When MgKAs (P4/nmm, No. 129) is calculated with PW91, the calculated energy gap is 1.16 eV.

We ran rev-vdW-DF2 on GeBi2P2I2 (R-3m, No. 166) and found that its calculated energy gap is 0.20 eV.

When VCaPbO4 (I4mm, No. 107) is calculated with DFT-LDA, the calculated energy gap is 0.00 eV.

We ran DFT (PBE) on Zr3TiN4 (R-3m) (+3.6% shear strain between [1-100] and [0001]) and found that its calculated energy gap is 0.00 eV.

When ordered Zr0.5Ti0.5S1.5Se0.5 (P3m1, No. 156) ([1-100], [0001] shear strain component = +1.8%) is calculated with DFT-LDA, the calculated energy gap is 0.00 eV.

When CuLi2As (Fm-3m, No. 225) (at the lattice parameters of Li2NaAs) is calculated with HSE06+D3(BJ), the calculated energy gap is 0.00 eV.

When GaTlZnO4 (R3m, No. 160) ([11-20] axis strained uniaxially by -1%) is calculated with HSE03, the calculated energy gap is 1.54 eV.

We ran HSE03 on MgCa3O4 (P4/mmm, No. 123) and found that its calculated energy gap is 5.28 eV.

Experiment gives unstrained FeVO4 (phase I, P-1) a band gap of 2.1 eV. We ran DFT (PBE) on FeVO4 (F222) (on the lattice of FeNbO4) and found that its calculated energy gap is 0.00 eV.

When KCuH3 (I4/mcm) (+1.5% biaxial strain in the (001) plane) is calculated with HSE06 hybrid DFT, the calculated energy gap is 0.00 eV.

We ran HSE06@PBE on ZnSrF4 (P4/mmm, No. 123) and found that its calculated energy gap is 6.27 eV.

When Zr2Sn2SSe7 (Cm) (-4.5% biaxial strain in the (100) plane, other dimensions held) is calculated with DFT-LDA, the calculated energy gap is 0.00 eV.

When AlBN2 (R3m, No. 160) (at p = 2.5 GPa) is calculated with SCAN, the calculated energy gap is 3.70 eV.

We ran DFT-LDA on Sn2SrPbO6 (P4/mmm, No. 123) and found that its calculated energy gap is 1.71 eV.

We ran HSE03 on FePtGe2 (P21) (remark: doubtful: the step to a band edge, which was taken from another method's bands, may not hold here) and found that its calculated energy gap is 0.00 eV.

When AlLuLa2O6 (C2/m, No. 12) ([001] axis strained uniaxially by +0.8%) is calculated with TPSS, the calculated energy gap is 3.85 eV.

We ran r2SCAN meta-GGA on ordered Ba0.5Sr0.5HfO3 (Cmmm, No. 65) and found that its calculated energy gap is 4.22 eV.

Measurements on GaSe (2H epsilon layered hexagonal, P-6m2) find a band gap of 1.96 eV (300 K, photoconductivity spectroscopy). We ran TASK on GaSe (C2/m) and found that its calculated energy gap is 1.60 eV.

We ran DFT (PBEsol) on monoclinic Na2CO3 (biaxially strained by -1.5% in the (001) plane) and found that its calculated energy gap is 4.03 eV.

We ran HSE06@PBE on GeBi3SbTe7 (P3m1, No. 156) (biaxially strained by -2.25% in the (0001) plane) and found that its calculated energy gap is 0.72 eV.

When ordered Sn0.5Si0.5O2 (P6_3, No. 173) is calculated with HSE06 hybrid DFT, the calculated energy gap is 4.77 eV.

In experiments on LaLuO3 (Pnma), the optical gap is 5.6 eV (at an unstated temperature, on a single crystal). When LaLuO3 (P3m1) (-1% biaxial strain in the (0001) plane) is calculated with HSE06@PBE, the calculated energy gap is 6.05 eV.

We ran HSE06@PBE on CsNbF6 (R-3) and found that its calculated energy gap is 8.24 eV.

We ran PBE0 on BaSb2O6 (P-31m, No. 162) (biaxially strained by +1.2% in the (0001) plane) and found that its calculated energy gap is 4.96 eV.